First-principles data

1. AlLa3Tl2Y3Zn3 in No. 44: HISS+SOC calculated electronic band gap 0.00 eV
2. TiSHI in R3m: rVV10 lowest zone-centre optic mode frequency (negative when imaginary) 121.2 1/cm
3. Sr6SnGeNF in F-43m: HSE calculated min. direct gap 0.370 eV
4. CaInO2I in C2/m: DFT-LDA (remark: without LO-TO splitting) highest Γ-point phonon frequency 560 1/cm
5. FeRuSc2 in No. 123: HSE (remark: doubtful; without LO-TO splitting) highest Γ-point phonon frequency 317 1/cm
6. AlCsSe3 in No. 9, +1.6% (001) biaxial strain: AM05 mean atomic volume 34.9 Å³/atom
7. N3Sc2Zr in No. 71, uniaxial [010] strain of -0.5%: HSE lowest zone-centre optic mode frequency (negative when imaginary) 218.1 1/cm
8. BrCl3Cs2Sn in No. 107: SevenNet-0 (machine-learned potential) (remark: without LO-TO splitting) highest Γ-point phonon frequency 152 1/cm
9. HfSe4Sr2 in No. 55, cell parameters taken from Sr2HfS4: HSE calculated electronic band gap 1.56 eV
10. CaNbP2 in No. 166: GGA-PBEsol C13 75.18 GPa, C33 166.9 GPa, C44 87.25 GPa, Drude plasma energy ħω_p averaged over directions 3.932 eV, in-plane Drude plasma frequency 4.422 eV, unscreened plasma frequency along c 2.696 eV
11. anatase O2Ti in No. 141, -1% (100) biaxial strain: HSE06+BSE binding energy E_bind of the lowest momentum-direct exciton 0.333 eV, energy of the first bright exciton 3.641 eV, index of refraction at 589 nm (excitons included) 2.558 [measured: O2Ti (I41/amd): exciton binding 0.18 eV (for the direct exciton, relative to the direct gap, at 20 K, by photoemission and ellipsometry, on an n-doped single crystal); unstrained O2Ti (anatase, I41/amd): refractive index 2.55 (in air)]
12. AgGaHf4 in No. 97: GGA-PBEsol product of resistivity and electron mean free path in the ab plane 24.82 10⁻¹⁶ Ω m², ρ × λ parallel to the c axis 14.77 10⁻¹⁶ Ω m², Poisson's ratio νH in the Hill approximation 0.369, polycrystalline longitudinal elastic wave velocity vl 3.710 km s⁻¹, transverse acoustic velocity vT in polycrystalline form 1.690 km s⁻¹, Debye characteristic temperature from elastic data 210.6 K
13. CuMgY2 in No. 99: LAK mean atomic volume 25.5 Å³/atom
14. AlSnS2 in R-3m: RPA@r²SCAN enthalpy of formation -0.97 eV atom⁻¹
15. NiAs-type IrSn in No. 194, +1% (11-20) biaxial strain: r²SCAN density of states N(E) averaged over approximately EF ± 0.2 eV 0.361 states/eV per atom, avg. Fermi velocity vF 8.422 10⁵ m/s, strain-induced change in total energy 2.500 meV atom⁻¹, mean in-plane stress σ∥ (positive = tensile) 2.018 GPa
16. CdMg4S2Se3 in No. 44: GGA-PBEsol compression modulus 52 GPa
17. Cd3HgSb4AsP3 in Cm: GGA-PBEsol polycrystalline longitudinal elastic wave velocity vl 3.050 km s⁻¹, transverse acoustic velocity vT in polycrystalline form 1.511 km s⁻¹, Debye characteristic temperature from elastic data 177.2 K
18. Mg3Zn4S5Se2 in R3m: r²SCAN lattice parameter along the a axis 3.937 Å, unit-cell edge length c 68.17 Å, density 3.554 g/cm^3, average nearest-neighbor distance ⟨dNN⟩ 2.389 Å
19. Ti4Zn in No. 139, +2.4% (100) biaxial strain: GGA-PBEsol density of states N(E) averaged over approximately EF ± 0.2 eV 1.179 states/eV per atom, strain-induced change in total energy 9.474 meV atom⁻¹, mean in-plane stress σ∥ (positive = tensile) 4.089 GPa
20. BrMgSbTe2 in No. 12: GGA-PBEsol (remark: without LO-TO splitting) highest Γ-point phonon frequency 252 1/cm
21. CsNaPRb in No. 186: r²SCAN (remark: doubtful) directional harmonic mean hole mass ⟨1/mh*⟩⁻¹ 1.340 mₑ
22. B3CZr4 in No. 10: r²SCAN density of states N(E) averaged over approximately EF ± 0.2 eV 0.396 states/eV per atom
23. GeMgO8P2 in No. 12: HSE calculated min. direct gap 5.786 eV
24. Y2Zn6Mg in P-3m1: HSE density of states N(E) averaged over approximately EF ± 0.2 eV 0.583 states/eV per atom